Crystal, Symmetry, System, Method, Result, experimental value
cinnabar (HgS), P3121, -, hybrid DFT (HSE06), calculated VBM–CBM gap 1.82 eV, band gap = 2.0 eV
tetragonal MnFeCo3Ni3, #115, -2% equibiaxial strain in (001), SevenNet-l3i5 (machine-learned potential), ΔE vs. the undeformed cell 6.190 meV atom⁻¹; mean biaxial stress (tension positive) -4.640 GPa, -